First-principles data

Calculations on cubic Ba$_{2}$BiTaO$_{6}$ [Fm-3m, #225] with r2SCANh yield a computed minimum direct band gap of 3.66 eV, a density of 7.98 g/cm³ and a signed distance to the hull of all other phases (positive above) of 29 meV atom⁻¹. When Ba2BiTaO6 (R-3) is measured, the band gap is 3.2 eV (film, 40 nm, optical absorption). Calculations on Ba$_{4}$NI$_{4}$Cl [I222, #23] with HSE06 yield a computed minimum direct band gap of 2.84 eV.